First-principles data

compound & symmetry & case & functional & remark & result & experimental value \\
\hline
Fe-Co compound Fe$_4$Co & C2/m, no. 12 & (100) facet, 10.4 Å thick film & PBEsol & doubtful & γ$_{surf}$ 3.59 J/m2 & - \\
scandium gallium oxide (ScGaO$_3$) & R$\bar{3}$, no. 148 & (11$\bar{2}$0) facet, 10.4 Å thick film & PBE & - & mean nearest-neighbour distance 1.961 angstrom; vertical distance between the film's topmost and bottommost nuclei 9.623 angstrom; minimum interatomic distance 1.847 angstrom & - \\
Sn-In compound Sn$_3$In & Pm$\bar{3}$m, no. 221 & neutral C$_{i}$ center, supercell of 32 atoms & PBE & - & max. displacement of host atoms 0.398 angstrom & - \\
VNb2CN2 & P-6m2 & Bi substituting for V, 1 in 4 & PBE & - & density of states N(E) averaged over approximately E$_F$ ± 0.4 eV 0.488 states/eV per atom & - \\
strontium aluminum silicide (SrAl$_2$Si$_2$) & P$\bar{3}$m1, no. 164 & (10$\bar{1}$1) facet, 13.1 Å thick film & PBE & - & mean nearest-neighbour distance 2.621 angstrom; vertical distance between the film's topmost and bottommost nuclei 12.45 angstrom; minimum interatomic distance 2.401 angstrom & - \\
tetraindium tritelluride & R$\bar{3}$m, no. 166 & (10$\bar{1}$1) facet, 7.4 Å thick film & r2SCAN & doubtful: it includes the strain energy of another functional's geometry & γ$_{surf}$ 0.32 J/m2 & - \\
orthorhombic palladium monosilicide & - & - & PBE & - & density of states N(E) averaged over approximately E$_F$ ± 0.2 eV 0.287 states/eV per atom & - \\
tin platinum selenide (SnPtSe$_4$) & P2/m, no. 10 & - & rVV10 & - & lattice parameter a 5.568 angstrom; unit-cell parameter b 3.891 angstrom; c lattice constant 6.716 angstrom; D$_{calc}$ 7.189 g/cm³; mean nearest-neighbour distance 2.614 angstrom; angle β between the conventional lattice vectors a and c 91.16 deg & - \\
Sc2InAl2N5 & R3m & O substituting for N (site 1 of 5), 20% O & PBE & - & lattice parameter a 3.090 angstrom; c lattice constant 38.65 angstrom; average of the 6 shortest interatomic distances from the doping site 2.249 angstrom; relative change in mean atomic volume 0.401 % & - \\
magnesium zinc oxide (Mg$_4$Zn$_3$O$_7$) & C2/m, no. 12 & neutral V$_{O}$ center (site 4 of 4), 56-site supercell, all Δμ = 0 relative to the elemental phases & PBE & - & formation energy 4.89 eV & - \\
GaAlPSb & R3m, no. 160 & - & PBEsol & - & lattice parameter a 4.088 angstrom; c lattice constant 20.15 angstrom & - \\
copper aluminum iodide (CuAlI$_4$) & C2/m, no. 12 & 2D sheet, 2-layer & PBE+D3(BJ) & - & calculated band gap E$_g$ 0.51 eV & - \\
Na3AgIn2 & Fd-3m & Zn substituting for Ag, 1 in 4 & PBEsol & - & substitution energy E$_{sub}$ 0.23 eV & - \\
Ti5CN4 & C2/m & - & LDA & - & density of states N(E) averaged over approximately E$_F$ ± 0.4 eV 0.369 states/eV per atom & - \\
cadmium zinc oxide (CdZn$_2$O$_3$) & P2$_1$, no. 4 & Ni$_{Zn}$ center (site 2 of 2), 1 of 8 replaced & r2SCAN & - & lattice parameter a 3.364 angstrom; unit-cell parameter b 5.301 angstrom; c lattice constant 8.976 angstrom; average of the 4 shortest interatomic distances from the doping site 1.974 angstrom; relative change in mean atomic volume -0.203 % & - \\
FeMoPSb & Pm, no. 6 & W$_{Mo}$ center (site 2 of 2), 25% W-doped & PBE & - & density of states N(E) averaged over approximately E$_F$ ± 0.4 eV 0.771 states/eV per atom; spin polarisation in the vicinity of the Fermi level -15.97 %; total magnetic moment per cell 2.94 μB; maximum atom-resolved spin moment 1.056 μB & - \\
CuAu-type NiPt & - & (110) facet, 3.8 Å thick film & LDA & - & net spin moment 0.61 μB per atom & - \\
Y-Ag compound YAg$_2$ & I4/mmm, no. 139 & La$_{Y}$ center, 1 of 9 replaced & LDA & - & lattice parameter a 3.649 angstrom; c lattice constant 9.049 angstrom; average of the 10 shortest interatomic distances from the doping site 3.048 angstrom; relative change in mean atomic volume 1.540 % & - \\
tin copper oxide (SnCuO$_2$) & P4mm, no. 99 & - & PBE+D3(BJ) & - & lattice parameter a 3.848 angstrom; c lattice constant 4.129 angstrom; D$_{calc}$ 5.819 g/cm³; mean nearest-neighbour distance 2.032 angstrom; mean interlayer spacing ⟨d⟩ 4.129 angstrom & - \\
PbSi$_2$Ge$_3$ & I$\bar{4}$m2, no. 119 & (100) facet, 6.2 Å thick film & LDA & - & electron work function 4.46 eV & - \\
Mg$_2$CdIn$_2$SiO$_8$ & Cm, no. 8 & - & PBE & doubtful & hole effective mass (harmonic mean over directions) 2.439 m_0 & - \\
In3Ga3Se5Te & Cm & sheet, 2 layers & r²SCAN+D3(BJ) & - & hole effective mass (harmonic mean over directions) 3.551 m_0 & - \\
B2 NiMn & Pm$\bar{3}$m, no. 221 & Ag$_{Ni}$ center, 1 of 16 replaced & r2SCAN & - & density of states N(E) averaged over approximately E$_F$ ± 0.4 eV 0.500 states/eV per atom; spin polarisation in the vicinity of the Fermi level -38.04 %; total magnetic moment per cell 74.05 μB; maximum atom-resolved spin moment 3.687 μB & - \\
lanthanum scandium silicide (LaScSi) & I4/mmm, no. 139 & (100) facet, 8.7 Å thick film & PBE & - & γ$_{surf}$ 1.12 J/m2 & - \\
Fe-Co-Ni compound Fe$_2$CoNi & Pmmm, no. 47 & (110) facet, 8.2 Å thick film & PET-OMat-S (machine-learned potential) & - & γ$_{surf}$ 2.11 J/m2 & - \\
pyrochlore lanthanum dititanate & - & Ce$_{La}$ center, 1 of 8 replaced & r2SCAN & doubtful: it includes the strain energy of another functional's geometry & substitution energy E$_{sub}$ 0.06 eV & - \\
CdZn$_2$S$_2$Se & Imm2, no. 44 & (100) facet, 8.0 Å thick film & PBE & - & mean nearest-neighbour distance 2.370 angstrom; vertical distance between the film's topmost and bottommost nuclei 6.529 angstrom; minimum interatomic distance 2.302 angstrom & - \\
NbC & P63/mmc & (0001) surface, 8.9 Å film & revPBE & doubtful: it includes the strain energy of another functional's geometry & γ$_{surf}$ 1.53 J/m2 & NbC (Fm-3m): mean surface energy = 2.35 J/m² \\
RbMnSb & P4/nmm & under -1.5% of biaxial strain in the (001) plane (on the ordered crystal's own axes) & PBEsol & - & lattice parameter a 4.497 angstrom; c lattice constant 8.721 angstrom & unstrained RbMnSb (P4/nmm): a = 4.717 Å (powder, 9.9 K, neutron diffraction) \\
GaAlAsSb & P3m1, no. 156 & (11$\bar{2}$0) facet, 8.5 Å thick film & PBE & - & γ$_{surf}$ 0.41 J/m2 & - \\
lanthanum dodecaboride & Fm$\bar{3}$m, no. 225 & - & PBE+rVV10L & doubtful: it includes the strain energy of another functional's geometry & formation energy -0.19 eV per atom & - \\
gallium aluminum phosphide (Ga$_2$Al$_3$P$_5$) & Cm, no. 8 & neutral V$_{Ga}$ center (site 1 of 2), 30-site supercell, all Δμ = 0 relative to the elemental phases & r²SCAN+D3(BJ) & doubtful: it includes the strain energy of another functional's geometry & formation energy 5.03 eV & - \\